Computed values

Within PET-MAD-S 1.6 (machine-learned potential), VLiN2 in #122 is found to have a V/N of 11.3 A^3/atom.
AlGa5P3Sb3 in #156 was studied in GGA-PBEsol, where its V/N equals 24.2 A^3/atom.
Cd2NH in #166 was studied in DFT-LDA, where its V/N equals 12.7 A^3/atom.
ordered InAs0.25Sb0.75 in #156 was studied in SevenNet-0 (machine-learned potential), where its V/N equals 34.8 A^3/atom.
Within MACE-MPA-0 (machine-learned potential), RbKCs2Te2 in #115 is found to have a V/N of 54.4 A^3/atom.
Al6Rh4TiTa in #139 was studied in HSEsol, where its V/N equals 13.9 A^3/atom.
In experiments on Pd3V (I4/mmm), the volume is 14.34 Å³/atom (diffraction). Pd3V in #166 was studied in GGA-PBEsol, where its V/N equals 14.1 A^3/atom.
Within MACE-MPA-0 (machine-learned potential), ordered Cd0.5Hg0.5S in #8 is found to have a V/N of 26.7 A^3/atom.
Within r2SCAN meta-GGA, VLiTe2 in #194 (-1% biaxial strain in the (0001) plane) is found to have a V/N of 21.4 A^3/atom.
GaLaAsF in #129 was studied in HSE06 hybrid DFT, where its V/N equals 20.7 A^3/atom.
Within DFT-LDA, GaTaHf in #69 is found to have a V/N of 17.3 A^3/atom.
CdBe4Te5 in #119 was studied in HISS, where its V/N equals 24.5 A^3/atom.
As measured, unstrained LiNbO2 (P63/mmc) has a volume of 9.66 Å³/atom (diffraction). LiNbO2 in P63/mmc (+2% biaxial strain in the (10-10) plane) was studied in DFT-LDA, where its V/N equals 9.4 A^3/atom.
LiLu2RuO6 in P21/c was studied in r2SCAN meta-GGA, where its V/N equals 10.9 A^3/atom.
In the lab, PdTe2 (P-3m1) shows a volume of 23.90 Å³/atom (113 K, diffraction). 1T-palladium ditelluride was studied in HSE06+D3(BJ), where its V/N equals 22.8 A^3/atom.
Within HSE06 hybrid DFT, ZnHfCd in #107 is found to have a V/N of 19.1 A^3/atom.
Within r2SCAN+D4, Na4BaSb2 in R-3m is found to have a V/N of 31.4 A^3/atom.
Within r2SCAN meta-GGA, TlAg2BSe4 in #82 is found to have a V/N of 24.1 A^3/atom.
Within GGA-PBEsol, LaPb2S3 in #164 is found to have a V/N of 26.2 A^3/atom.
MgNa2SnTe4 in I-4 was studied in GGA-PBEsol, where its V/N equals 36.0 A^3/atom.
Within HSE12, SrPdP in I41md (-1% uniaxial strain along [100]) is found to have a V/N of 21.4 A^3/atom.
Within r2SCAN meta-GGA, ordered Sn0.6Si0.3Ge0.1 in #160 (-0.5% uniaxial strain along [11-20]) is found to have a V/N of 29.0 A^3/atom.
Within GFN1-xTB (tight binding), HgAg2Br2I2 in #1 (-0.75% biaxial strain in the (010) plane) is found to have a V/N of 35.1 A^3/atom.
Within rVV10, Ga3Cu3S3Te2Se in #157 is found to have a V/N of 23.2 A^3/atom.
Within PET-OMAD-S (machine-learned potential), FeMn in #123 is found to have a V/N of 10.1 A^3/atom.
Within rVV10, HfTi4S10 in C2/m is found to have a V/N of 20.3 A^3/atom.
Within r2SCAN meta-GGA, CsLiZrF6 in P312 is found to have a V/N of 18.6 A^3/atom.
SrAs2Se3S in #1 was studied in GGA-PBEsol, where its V/N equals 27.3 A^3/atom.
ordered Ge0.3Si0.7 in #160 (+1.5% biaxial strain in the (0001) plane) was studied in MACE-MPA-0 (machine-learned potential), where its V/N equals 21.7 A^3/atom.
Within PBEsol+U, ZnCdMg2TeSe3 in #25 is found to have a V/N of 27.0 A^3/atom.
Experimentally, unstrained WSe2 (P63/mmc) has a volume of 20.26 Å³/atom (diffraction). Within rev-vdW-DF2, 3R-WSe2 in R3m (+1% biaxial strain in the (0001) plane) is found to have a V/N of 20.9 A^3/atom.
ordered Co2Si0.5Ge0.5 in #74 was studied in HSE06 hybrid DFT (remark: doubtful), where its V/N equals 12.9 A^3/atom.